When Bi₂MgTiO₆ [R3] is calculated with Boltzmann equation in r²SCAN, the Wigner coherence term as a fraction of the total lattice thermal conductivity at 300 K (r2SCAN, Boltzmann transport) is 24.39 %, the lattice thermal conductivity anisotropy ratio κ_max/κ_min at 300 K (BTE, r2SCAN) is 1.04, the r2SCAN phonon thermal conductivity κph in the direction of poorest heat conduction at 300 K is 2.40 W/mK, the average phonon linewidth-to-frequency ratio at 300 K from the Boltzmann transport equation with r2SCAN is 5.49 % and the r2SCAN BTE lattice thermal conductivity at 300 K, averaged over x, y and z is 2.47 W/mK.
When chalcopyrite ZnGeAs₂ is calculated with DFT-r2SCAN, the lattice thermal conductivity κa at 300 K from r2SCAN BTE calculations is 19.30 W/mK, the lattice thermal conductivity along the b axis at 300 K (BTE, r2SCAN) is 19.30 W/mK, the c-axis lattice thermal conductivity at 300 K from the Boltzmann transport equation with r2SCAN is 20.18 W/mK, the phonon mean free path at 50% cumulative lattice thermal conductivity at 300 K (BTE, r2SCAN) is 209.9 nm, the isotopically pure average lattice thermal conductivity at 300 K (r2SCAN, BTE) is 20.21 W/mK and the proportion of heat-carrying phonon scattering due to four-phonon interactions in an r2SCAN BTE calculation at 300 K is 8.5 %. In experiments on it, the thermal conductivity is 0.11 W/(cm K) (300 K) and the thermal conductivity is 11 W/(m K) (300 K).
When Zr₂NiSi [Amm2] is calculated with DFT-r2SCAN (remark: the magnetic order is undecided), the largest atomic magnetic moment is 0.20 μ_B, the magnetic polarization J is 0.13 T, the Fermi-level spin polarization magnitude is 7 % and the energy advantage of parallel spin alignment over the best alternative arrangement is 2 meV per magnetic atom.
When the (107) Re₃Ni₄ surface [I4/mmm] (no spin) is calculated with DFT-r2SCAN, the γ_surf is 2.54 J m-2.
When SmZnSn [P6₃/mmc] is calculated with DFT-r2SCAN, the principal plasma energy ratio ħω_p,mid/ħω_p,max is 1, the solar absorptance αs (flat surface) is 48 %, the visible light transmittance of a film 10 nm thick is 24 %, the plasmonic figure of merit −ε′/ε″ at 800 nm is 0.00, the R at 800 nm is 55 % and the variation of reflectance R with polarisation at 800 nm is 9 points.
When the (111) HoRuSi₂ surface [P2₁/m] is calculated with DFT-r2SCAN, the γ_surf is 1.49 J m-2.
When Zr2Co2Ga [Immm] is calculated with DFT-r2SCAN, the shear modulus of elasticity is 55 GPa and the modulus of elasticity in tension is 147 GPa.
When CuAl3As2Se2 [P-4m2] is calculated with AMSET without the carriers' screening of phonons (r²SCAN's bands fitted to HSE06's, with spin-orbit coupling), the relative contribution of polar optical phonons to electron scattering in the pure crystal at 600 K is 94 %, the AMSET n-type PF_best/PF_worst at 600 K and the optimal doping for the best axis is 1.5, the (S²σ)_max along the best-performing axis (n-type, T = 600 K, AMSET) is 28.2 μW/(cm K²), the electrical conductivity at an electron concentration of 10¹⁹ cm⁻³ and 600 K (AMSET) is 70 S/cm and the AMSET-calculated mobility at 600 K for an electron concentration of 10¹⁹ cm⁻³ is 44 cm² V⁻¹ s⁻¹.